ZnGaSnBi3 (Imm2); PET-OMAD-S (machine-learned potential); volume 33.3 Å³ per atom
α-PbO2-type GeO2 (Pbcn), -2% biaxial strain in the (010) plane; hybrid DFT (HSE06); calculated smallest direct gap 4.391 eV; energy relative to the unstrained cell 12.21 meV/atom; mean in-plane stress, positive in tension -10.46 GPa [measured: unstrained GeO2 (rutile, P42/mnm): band gap = 4.68 eV (10 K, optical absorption)]
Cu3Au-type TaIr3; OFR2; energy of formation -0.70 eV per atom
Ta3NbO5 (Cm); DFT (r2SCAN); calculated band gap 0.00 eV
CsHF2 (P6_3/mmc); DFT-PBEsol; lowest optical phonon at the zone centre (negative if imaginary) 11.37 cm⁻¹; mean electronic relative permittivity 1.861; long-wavelength refractive index (mean over directions) 1.364; birefringence (extraordinary less ordinary index) 0.022
FeTi2Si2 (C2/m), -3% (001) biaxial strain; DFT (r2SCAN); lattice constant a 9.043 Å; lattice constant b 3.657 Å; lattice constant c 8.982 Å; density 5.204 g/cm³; mean distance to the nearest neighbour 2.343 Å; shortest distance from Fe to its first shell of neighbours 2.152 Å
Mg4Ag2Au4InPb (P2/m); hybrid DFT (HSE06); density of states within about 0.4 eV of the Fermi level 0.244 states/eV per atom
RbMoBr6 (R-3m); hybrid DFT (HSE06); volume 36.0 Å³ per atom
MoNi3 (R-3m), on the lattice of MoPd3; HSEsol; calculated band gap 0.00 eV
Sm2O2Se (P-3m1); EV93; largest spin moment on one atom 5.026 μB
Mo4CoGaS8 (F-43m); DFT-PBEsol; net moment 0.13 μB per atom
Ba3SiI2 (Immm); PET-MAD-S 1.6 (machine-learned potential); shear modulus (Hill average) 11.56 GPa; Young's modulus (Hill average) 29.09 GPa; Poisson's ratio (Hill average) 0.258; longitudinal speed of sound in a polycrystal 2.844 km/s; transverse speed of sound in a polycrystal 1.625 km/s; elastic Debye temperature 152.5 K
Nb4N3 (R-3m); r2SCAN-L; calculated band gap 0.00 eV [measured: Nb4N3 (tetragonal, I4/mmm): band gap = 0 eV (a metal, no gap)]
CsMnVF6 (P312); DFT-PBEsol; largest spin moment on one atom 4.528 μB
SnPt2SSe5 (P3m1), -3.6% (0001) biaxial strain; r2SCAN+D3(BJ); volume 21.9 Å³ per atom
TaNbIr10 (C2/m); PET-MAD-S 1.6 (machine-learned potential) (remark: without LO-TO splitting); top optical phonon 213 cm⁻¹
VTiSi4 (F222); vdW-DF2; density of states within about 0.2 eV of the Fermi level 0.340 states/eV per atom
Pt2NiAgCo8 (P2/m), ε_[010] = -1%, uniaxial; DFT-PBEsol; net moment 1.25 μB per atom
LaCu4Sn2 (I4/mcm); hybrid DFT (HSE06); density of states within about 0.4 eV of the Fermi level 0.225 states/eV per atom; shear modulus (Hill average) 40.11 GPa; Young's modulus (Hill average) 105.0 GPa; elastic constant C11 150.9 GPa; elastic constant C12 60.74 GPa; elastic constant C13 47.18 GPa
TiTe (P-6m2); MACE-MPA-0 (machine-learned potential); energy of formation -0.60 eV per atom
Ag2CdGeS3Te (Pm); optB88-vdW (remark: doubtful: it includes the strain energy of another functional's geometry); energy relative to the Cm order 5.572 meV/atom
Mg2Cu4SiGeS6Se2 (Cm), at 5 gigapascals; DFT (r2SCAN); mean electron mass 0.33 electron masses
ScLiO2 (P6_3/mmc); DFT (LDA); mean electron mass 0.59 electron masses
NbMoAuAl5 (Pmm2); r2SCAN-L; energy of formation -0.36 eV per atom